Simulation summary

Task: estimate the LDA result for GaB2As2Sb in P3m1 (remark: without LO-TO splitting).
Answer: highest optical phonon frequency at Γ 644 1/cm

Q: What does GGA-PBE give for B2 ScPt in #221 (remark: without LO-TO splitting)?
A: The highest optical phonon frequency at Γ is 157 1/cm.

Q: What does MACE-MPA-0 (machine-learned potential) give for CaPbRu2O6 in P4/mmm (remark: without LO-TO splitting)?
A: The highest optical phonon frequency at Γ is 681 1/cm.

Q: What does EAM (force field) give for Pd4FePt3 in I4/mmm (remark: without LO-TO splitting)?
A: The highest optical phonon frequency at Γ is 231 1/cm.

Task: estimate the LDA result for orthorhombic ordered Cd0.5Hg0.5Se0.5Te0.5 in #25 (remark: without LO-TO splitting).
Answer: highest optical phonon frequency at Γ 180 1/cm

Q: What does PBE+D4 give for trigonal ordered CdS0.5Te0.5 in #156 (remark: without LO-TO splitting)?
A: The highest optical phonon frequency at Γ is 256 1/cm.

Task: estimate the PET-OMAD-S+D3(BJ) (machine-learned potential) result for trigonal Cd2AsI in #156 (+1.5% shear strain between [0001] and [1-100]) (remark: without LO-TO splitting).
Answer: highest optical phonon frequency at Γ 225 1/cm

Q: What does GGA-PBE give for zincblende zinc monosulfide (+3.6% shear strain between [001] and [110]) (remark: without LO-TO splitting)?
A: The highest optical phonon frequency at Γ is 266 1/cm.
When unstrained ZnS (F-43m) is measured, the highest zone-centre phonon is 277.5 cm⁻¹ (16 K, Raman scattering).

Q: What does r²SCAN give for rhombohedral MgSnN2 (magnesium tin nitride) in #160 (remark: without LO-TO splitting)?
A: The highest optical phonon frequency at Γ is 680 1/cm.

Q: What does PET-OMat-S (machine-learned potential) give for Sr2CoWS6 in Fm-3m (remark: without LO-TO splitting)?
A: The highest optical phonon frequency at Γ is 427 1/cm.

Q: What does r²SCAN give for a sheet of TiS2 (remark: without LO-TO splitting)?
A: The highest optical phonon frequency at Γ is 394 1/cm.

Task: estimate the GGA-PBE result for beta-carborundum (remark: without LO-TO splitting).
Answer: highest optical phonon frequency at Γ 776 1/cm
Experiment gives it a highest zone-centre phonon of 797.5 cm⁻¹ (3C (zinc blende), 292 K, FTIR reflectance).

Q: What does rigid-ion Morse (force field) give for orthorhombic ordered Sn0.5Ge0.5O2 in #65 (+1.5% uniaxial strain along [100]) (remark: without LO-TO splitting)?
A: The highest optical phonon frequency at Γ is 906 1/cm.

Q: What does SevenNet-0 (machine-learned potential) give for Hg3P2 in Pn-3m (remark: without LO-TO splitting)?
A: The highest optical phonon frequency at Γ is 164 1/cm.

Task: estimate the PET-MAD-S 1.6 (machine-learned potential) result for monoclinic NaLuAl4 in #6 (remark: doubtful: it relaxed to a cell whose proportions differ from the given one's by over 8%; without LO-TO splitting).
Answer: highest optical phonon frequency at Γ 311 1/cm

Q: What does MACE-MPA-0 (machine-learned potential) give for AlB2-type hafnium diboride in #191 (+0.8% biaxial strain in the (0001) plane) (remark: without LO-TO splitting)?
A: The highest optical phonon frequency at Γ is 702 1/cm.

Task: estimate the SevenNet-l3i5 (machine-learned potential) result for hexagonal SrAuBi in #194 (+1% biaxial strain in the (10-10) plane) (remark: without LO-TO splitting).
Answer: highest optical phonon frequency at Γ 90 1/cm

Task: estimate the PBE+D3(BJ) result for 3R-MoSSe in R3m (-1% uniaxial strain along [11-20]) (remark: without LO-TO splitting).
Answer: highest optical phonon frequency at Γ 439 1/cm
As measured, MoSSe (Janus 2H-type monolayer, P3m1) has a highest zone-centre phonon of 444 cm⁻¹ (monolayer, 10 K, Raman).

Task: estimate the SCC-DFTB (tight binding) result for 4H hexagonal metallic silver (remark: without LO-TO splitting).
Answer: highest optical phonon frequency at Γ 106 1/cm

Task: estimate the MACE-MPA-0 (machine-learned potential) result for tetragonal Mg4PbP2As2 in #123 (remark: without LO-TO splitting).
Answer: highest optical phonon frequency at Γ 410 1/cm

Q: What does MACE-MPA-0 (machine-learned potential) give for YLuAl2O6 in I-42m (remark: without LO-TO splitting)?
A: The highest optical phonon frequency at Γ is 788 1/cm.

Q: What does SevenNet-0 (machine-learned potential) give for orthorhombic ordered ZnS0.25Se0.375Te0.375 in #25 (remark: without LO-TO splitting)?
A: The highest optical phonon frequency at Γ is 278 1/cm.

Q: What does SevenNet-l3i5 (machine-learned potential) give for tetragonal KLaSn2O6 in #123 (remark: without LO-TO splitting)?
A: The highest optical phonon frequency at Γ is 686 1/cm.

Task: estimate the GGA-PBE result for scheelite hafnium germanate (+0.75% uniaxial strain along [110]) (remark: without LO-TO splitting).
Answer: highest optical phonon frequency at Γ 745 1/cm